First-principles data

PBE gives tetragonal strontium titanate a volume of 12 Å³ per atom. Measurements on it find a volume of 11.84 Å³/atom (diffraction).
PET-OMat-S (machine-learned potential) gives GaB2Al3N6 in P31m a volume of 9 Å³ per atom.
PBEsol predicts that CuRh2Se4 in Fd-3m (at 15 GPa) has a volume of 17 Å³ per atom.
PBEsol predicts that KCuH2O2 in C2 has a volume of 14 Å³ per atom.
PBE gives NdMnB4 in Pbam a volume of 10 Å³ per atom.
PBEsol gives Cd3Be3SSe5 in P3m1 a volume of 22 Å³ per atom.
SevenNet-0 (machine-learned potential) predicts that CsAg2In2As3 in P-4m2 (+1.5% (001) biaxial strain) has a volume of 29 Å³ per atom.
PET-OMat-S (machine-learned potential) gives CaHfCd6 in P4/mmm (+1.6% uniaxial strain parallel to [100]) a volume of 23 Å³ per atom.
EAM (force field) gives Fe2Pt3Ni3 in P4mm (-2% biaxial strain in the (001) plane) a volume of 12 Å³ per atom.
r2SCAN gives Pt3PdGeSi3 in Pm (+3% (100) biaxial strain) a volume of 16 Å³ per atom.
Stillinger-Weber (force field) gives HgZnTe2 in R3m (+2% biaxial strain in the (0001) plane) a volume of 32 Å³ per atom.
rigid-ion Morse (force field) gives ordered Sn0.5Si0.5O2 in P21/c (+1% uniaxial strain parallel to [100]) a volume of 10 Å³ per atom.
PBE gives K2AgLuCl6 in Fm-3m a volume of 30 Å³ per atom.
SevenNet-0 (machine-learned potential) gives BaCoSnSe4 in I-4 a volume of 28 Å³ per atom.
PET-MAD-S 1.6 (machine-learned potential) gives HfZr2N3 in I4/mmm (+2% (100) biaxial strain) a volume of 12 Å³ per atom.
SevenNet-l3i5 (machine-learned potential) gives Hf2TiMoSi4 in Pm (+2% biaxial strain in the (001) plane) a volume of 16 Å³ per atom.